Calculations on SrPtGa2 intermetallic (R-3m, rhombohedral) with BEEF-vdW yield a volume of 23.1 Å³ per atom.
Calculations on Ba2CaNbS6 (C2/m) with PBEsol yield a volume of 24.7 Å³ per atom.
With PBEsol, we obtain for γ-CsPbI3 (Pnma) (-2.4% uniaxial strain along [100]) a volume of 43.4 Å³ per atom. As measured, unstrained CsPbI3 (Pnma) has a volume of 47.46 Å³/atom (295 K, diffraction).
With TM, we obtain for Cd2Mg2STe3 (Cm, monoclinic) a volume of 30.9 Å³ per atom.
Calculations on Hf2WPd intermetallic (P4/mmm, tetragonal) (+1.5% uniaxial strain parallel to [110]) with PET-OMat-S (machine-learned potential) yield a volume of 18.5 Å³ per atom.
With OFR2, we obtain for V5Mo (P-3m1) (+2.4% biaxial strain in the (0001) plane) a volume of 13.6 Å³ per atom.
Calculations on InSbS4 (P2/m) with HSE06+D3(BJ) yield a volume of 21.7 Å³ per atom.
With LDA, we obtain for TiSn4S4Se6 (P3m1, trigonal) (biaxial ε∥ = +1.5%, (0001) plane) a volume of 23.2 Å³ per atom.
Calculations on L10 FeNi (P4/mmm, tetragonal) (+3% uniaxial strain parallel to [100]) with EAM (force field) yield a volume of 10.4 Å³ per atom. In experiments on unstrained FeNi (P4/mmm), the volume is 11.49 Å³/atom (diffraction).
With r²SCAN, we obtain for L12 Ni3Ge (-0.8% uniaxial strain parallel to [111]) a volume of 11.0 Å³ per atom.
Calculations on Hg3Se2Te (P3m1, trigonal) with r²SCAN yield a volume of 31.5 Å³ per atom.
With PBEsol, we obtain for Zn3MoO6 (R3) (+2% biaxial strain in the (0001) plane) a volume of 11.5 Å³ per atom.